Benchmark for C7H12O2 (P21)

Volume
- calculated, r²SCAN+rVV10: 8.07 Å³/atom
- measured: 8.64 Å³/atom (150 K, diffraction)